Calculated properties

We ran MS2 on CdP4 [P2_1/c] and found that its lattice constant a is 5.274 Å, its lattice constant b is 5.148 Å, its lattice constant c is 7.612 Å and its cell angle β is 98.98 degrees. As measured, it has a = 5.27, b = 5.19, c = 7.66 Å (X-ray diffraction, on the paper's own axes).
When Pb3Sc5 [P6_3/mcm] is calculated with B3LYP, the net magnetic moment is 0.00 μB/atom.
We ran revPBE on LaRh [Cmcm] and found that its lattice constant a is 4.021 Å, its lattice constant b is 11.514 Å and its lattice constant c is 4.223 Å.
We ran rev-vdW-DF2 on demicheleite-(Cl) (BiSCl) [Pnma] and found that its lattice constant a is 7.812 Å, its lattice constant b is 4.001 Å and its lattice constant c is 9.918 Å. Measurements on BiSCl (Pnma) find a = 7.75, b = 3.994, c = 9.976 Å (powder X-ray diffraction, on the paper's own axes).
When Ba4Ga5LiSe12 [P-42_1c] is calculated with LDA, the volume is 26.1 Å³/atom. In experiments on Ba4Ga5LiSe12 (P-421c), the volume is 27.35 Å³/atom (93 K, diffraction).
When OsAl2 [I4/mmm] is calculated with PBE+D3, the volume is 13.7 Å³/atom.
When FK [Fm-3m] (on the r2SCAN structure) is calculated with r2SCAN with independent particles and G0W0's gap, where absorption reaches 1 per μm, the theoretical optical gap is 10.66 eV. When FK (Fm-3m) is measured, the band gap is 10.8 eV.
We ran r2SCANh on zinc-blende BP and found that its bulk modulus is 173 GPa. In experiments on it, the bulk modulus is 179 GPa (cubic zinc-blende, single crystal, 300 K, single-crystal synchrotron XRD in diamond anvil cell).